Simulation summary

We ran MGGAC on cubic tantalum carbide (+0.8% strain applied along the [110] axis) and found that its DOS near EF (about ±0.2 eV) is 0.294 states/eV per atom and its average electron speed at the Fermi level is 10.20 10⁵ m/s.

When Au3Cu (I4/mmm) is calculated with DFT-HSE06, the atomic volume is 16.3 Å3/atom. As measured, Au3Cu (Pm-3m) has a volume of 17.07 Å³/atom (diffraction).

We ran DFT-PBEsol on RuCo5Cu2 (P-6m2, No. 187) (+1.12% [11-20]/[0001] shear strain) and found that its DOS near EF (about ±0.2 eV) is 0.948 states/eV per atom, its degree of spin polarisation around EF is -39.58 %, its highest spin magnetic moment among all atomic sites is 1.618 Bohr magnetons, its energy relative to the unstrained structure is 0.321 meV atom⁻¹ and its shear stress τ is 0.831 GPa.

We ran DFT-r2SCAN on Hf2W2C3 (C2/m) and found that its atomic volume is 12.6 Å3/atom.

We ran SevenNet-l3i5 (machine-learned potential) on VNiGe (P-62m, No. 189) and found that its Voigt–Reuss–Hill shear modulus is 49.23 GPa, its Young's modulus E in the Hill approximation is 135.1 GPa, its relative total energy (Pnma phase taken as zero) is 12.79 meV atom⁻¹, its Poisson's ratio (Voigt–Reuss–Hill average) is 0.372, its speed of sound (longitudinal, polycrystalline) is 5.613 km/s and its transverse acoustic velocity vT in polycrystalline form is 2.533 km/s.

When Ba2Pt3CuSn4 (P-4m2, No. 115) (+1.5% strain applied along the [001] axis) is calculated with DFT-HSE06, the DOS near EF (about ±0.2 eV) is 0.419 states/eV per atom, the energy relative to the unstrained structure is 1.138 meV atom⁻¹ and the uniaxial stress σ (positive in tension) is 1.142 GPa.

When B6P5As (Cm, No. 8) is calculated with DFT-HSE06, the calculated Eg^dir is 2.072 eV and the mh* (harmonic average over directions) is 0.282 mₑ.

We ran DFT-r2SCAN on Zr4TiS5 (C2/m) and found that its avg. 1NN shell distance (S site) is 2.546 angstrom.